Calculated properties

BaCdAsH [P4/nmm] was studied in r2SCAN, where its bulk modulus equals 40 GPa.

ordered Zn<sub>0.75</sub>Hg<sub>0.25</sub>S<sub>0.25</sub>Se<sub>0.5</sub>Te<sub>0.25</sub> [Pmm2] was studied in PET-OMAD-S (machine-learned potential), where its bulk modulus equals 58 GPa.

Cd<sub>3</sub>BeSe<sub>2</sub>Te<sub>2</sub> [Cmm2] was studied in PBEsol, where its bulk modulus equals 51 GPa.

Within HSE06, AgZrIn [P6<sub>3</sub>/mmc] is found to have a bulk modulus of 102 GPa.

Pd<sub>2</sub>LaSb [R-3m] was studied in PET-OMAD-S (machine-learned potential), where its bulk modulus equals 89 GPa.

CuAl [Pmmn] was studied in PET-OMAD-S (machine-learned potential), where its bulk modulus equals 113 GPa.

AlTa<sub>2</sub>C [R3m] was studied in PBEsol, where its bulk modulus equals 206 GPa. Experiment gives AlTa2C (P63/mmc) a bulk modulus of 251 GPa (by compression in a diamond-anvil cell).

BaMgBiF [P4/nmm] was studied in PBEsol, where its bulk modulus equals 40 GPa.

Ga<sub>2</sub>Y<sub>4</sub>O [I4/mmm] was studied in MACE-MPA-0 (machine-learned potential), where its bulk modulus equals 71 GPa.

WMnIrRh [I-4m2] was studied in PBEsol (remark: not the ground state), where its bulk modulus equals 280 GPa.

CoNiCu8 [P2/m] was studied in SevenNet-l3i5 (machine-learned potential), where its bulk modulus equals 178 GPa.

Within SevenNet-l3i5 (machine-learned potential), Ru2Pd4NiPtGe4 [I-42m] is found to have a bulk modulus of 162 GPa.

Within PET-OMAD-S (machine-learned potential), In4P3Te [Pm-3m] is found to have a bulk modulus of 71 GPa.

VWS3Se [P3m1] was studied in rVV10, where its bulk modulus equals 54 GPa.

Ta<sub>5</sub>TiC<sub>6</sub> [P-3m1] was studied in PBEsol, where its bulk modulus equals 329 GPa.

Within vdW-DF3-opt1, Ca<sub>2</sub>SrSSe<sub>2</sub> [Immm] is found to have a bulk modulus of 54 GPa.